Calculated properties

r2SCAN+D3(BJ) predicts that Zr3TiS8 (R-3m) (at 1 GPa) has a mean atomic volume of 21.7 A^3/atom.

DFT-LDA gives Cu2ZnSiSe2Te2 (C2) a mean atomic volume of 22.8 A^3/atom.

r2SCAN+rVV10 gives monoclinic MgZn₂Cl₆ (C2/m, #12) a mean atomic volume of 21.3 A^3/atom.

GGA-PBEsol predicts that Ti5Mg3 (Cmmm) has a mean atomic volume of 18.0 A^3/atom.

MACE-MPA-0 (machine-learned potential) gives CsZnCoH6 (P312) (at 3 GPa) a mean atomic volume of 11.7 A^3/atom.

When Sr2RuO4 (I4/mmm) is measured, the volume is 13.64 Å³/atom (diffraction). r²SCAN predicts that layered perovskite Sr2RuO4 (I4/mmm) has a mean atomic volume of 13.6 A^3/atom.

Experimentally, YFeO3 (Pnma) has a volume of 11.19 Å³/atom (diffraction). SCAN+rVV10 predicts that rhombohedral yttrium orthoferrite (R3̄c, #167) has a mean atomic volume of 11.2 A^3/atom.

r²SCAN gives rhombohedral NiCu₅ (R32, #155) a mean atomic volume of 11.2 A^3/atom.

r²SCAN gives trigonal Ga₄NP₂Sb (P3m1, #156) a mean atomic volume of 19.9 A^3/atom.

MACE-MPA-0 (machine-learned potential) gives orthorhombic Ti₂Fe₇ (Fmmm, #69) a mean atomic volume of 12.7 A^3/atom.

HSE gives monoclinic Ba₃Sr₃Ir₃Al₂Ga (Cm, #8) (under uniaxial strain of +0.8% in the [010] direction) a mean atomic volume of 35.2 A^3/atom.

rev-vdW-DF2 gives monoclinic PbHg₂S₂Se (C2, #5) a mean atomic volume of 26.0 A^3/atom.

PET-OMat-S (machine-learned potential) predicts that triclinic Ni₆In₂Sn₄BiSb (P1, #1) has a mean atomic volume of 18.6 A^3/atom.

PET-OMAD-S+D3(BJ) (machine-learned potential) gives orthorhombic Na₂MgI₄ (Cmmm, #65) a mean atomic volume of 32.6 A^3/atom.

GGA-PBEsol gives orthorhombic InGaSSe (Pmn2₁, #31) ((001) in-plane biaxial strain of -1%) (remark: doubtful: it relaxed to a cell whose proportions differ from the given one's by over 8%) a mean atomic volume of 22.2 A^3/atom.

r²SCAN predicts that monoclinic Hf₃Zr₂N₄ (C2/m, #12) has a mean atomic volume of 13.0 A^3/atom.